First-principles data

Task: estimate the SevenNet-0 (machine-learned potential) result for monoclinic Nb$_{12}$WO$_{33}$ (space group C2, monoclinic) (-0.5% biaxial strain in the (100) plane).
Answer: atomic volume 14 Å3/atom

Task: estimate the LDA result for γ-ZrH (+0.8% biaxial strain in the (001) plane) (remark: without LO-TO splitting).
Answer: maximum zone-center phonon frequency (no LO-TO splitting) 1360 cm^-1

Q: What does PBEsol give for trigonal RhAgNiAl$_{5}$ (space group P3m1, trigonal)?
A: The average DOS within approximately ±0.2 eV of the Fermi level is 0.239 states/eV per atom.

Q: What does PBEsol give for cubic Cs$_{3}$SO$_{4}$H (space group P-43m, cubic)?
A: The static ε$_{r}$ is 8.

Q: What does rev-vdW-DF2 give for hexagonal HfZrCu$_{2}$Ga$_{2}$ (space group P-6m2, hexagonal) (P-6m2 order with 25% unlike pairs) (remark: doubtful: it includes the strain energy of another functional's geometry)?
A: The enthalpy of formation is -0.4 eV per atom.

Q: What does SevenNet-l3i5 (machine-learned potential) give for monoclinic Sc$_{3}$Ag$_{2}$Si$_{4}$ (space group C2/m, monoclinic)?
A: The atomic volume is 18 Å3/atom.

Q: What does rVV10 give for CBr4 (space group I-42m) (at 1 GPa)?
A: The atomic volume is 27 Å3/atom.
When CBr4 (C2/c) at ambient pressure is measured, the volume is 31.88 Å³/atom (diffraction).

Q: What does r²SCAN+SOC give for tetragonal MgSc$_{2}$Ni (space group P4/mmm, tetragonal)?
A: The average DOS within approximately ±0.2 eV of the Fermi level is 0.720 states/eV per atom.